Benchmark for KAu4In2 (I4/mcm)

### Volume
| source | value | notes |
|---|---|---|
| experiment | 22.45 Å³/atom | 293 K, diffraction |
| r2SCAN | 22.96 Å³/atom | calculated |
| PBE | 23.88 Å³/atom | calculated |